DFT (PBEsol) gives gray tin (Sn) a volume of 34.7 Å³/atom. When Sn (Fd-3m) is measured, the volume is 34.19 Å³/atom (diffraction). Stillinger-Weber (force field) predicts that CdHg2Te3 (C222) has a lowest optical phonon at the zone centre (negative if imaginary) of 47.50 cm⁻¹. DFT (PBE) predicts that M-NbO4Y has a formation energy of -3.21 eV/atom. DFT (PBE) predicts that Na2OSb2Ti2 (I4/mmm) has a volume of 20.7 Å³/atom. As measured, it has a volume of 20.40 Å³/atom (diffraction). DFT (PBE) gives Al4CoZn2 (Cmcm) a volume of 15.1 Å³/atom. r2SCAN meta-GGA predicts that Bi2CrO6 (I-42m) (remark: doubtful: it includes the strain energy of another functional's geometry) has a formation energy of -1.52 eV/atom. PET-MAD-S 1.6 (machine-learned potential) gives AlN2Sc (R-3m) a volume of 9.7 Å³/atom. rVV10 predicts that BrGe3I5 (P3m1) has a formation energy of -0.74 eV/atom.